{"formula": "AlGaO3", "sg": "R3c", "case": "(11-20) surface, 7.3 Å film", "expt.": "AlGaO3 (alloy, R-3c): band gap 6.45 eV (film, XPS energy-loss onset)", "xc": "PBEsol", "calculated smallest direct gap [eV]": 2.275}